Computed values

formula & symmetry & method & remark & result & lab value \\
\hline
trigonal PtAg & P$\bar{3}$m1, no. 164 & PBEsol & - & formation energy 0.01 eV per atom & - \\
hexagonal SrPtO$_{3}$ & P6$_{3}$mc, no. 186 & PBEsol & - & atomic volume 14.3 Å³/atom & - \\
trigonal TiSn$_{3}$C$_{4}$ & P3m1, no. 156 & PBEsol & without LO-TO splitting & maximum zone-center phonon frequency (no LO-TO splitting) 715 cm^-1 & - \\
NbRuC & P3m1 & PBEsol & - & lowest zone-center optical phonon frequency (negative if imaginary) 185.8 cm^-1 & - \\
tetragonal W$_{2}$Se$_{5}$O & I4/mmm, no. 139 & PBEsol & doubtful: the cell and its end members may not have kept one structure & enthalpy of mixing ΔH$_{mix}$ from the Pm$\bar{3}$m end members WO$_{3}$ and WSe$_{3}$ 52.00 meV/atom & - \\
tetragonal PtSn$_{2}$ & I4/mcm, no. 140 & MACE-MPA-0 (machine-learned potential) & - & atomic volume 21.6 Å³/atom & PtSn2 (Fm-3m): volume 22.19 Å³/atom (diffraction) \\
cubic Ca$_{3}$MgN & Pm$\bar{3}$m, no. 221 & HSE06 & - & bulk modulus K 45 GPa & - \\
orthorhombic ZrVNiSi$_{3}$ & Amm2, no. 38 & WC & - & density of states within about 0.2 eV of the Fermi energy 0.764 states/eV per atom & - \\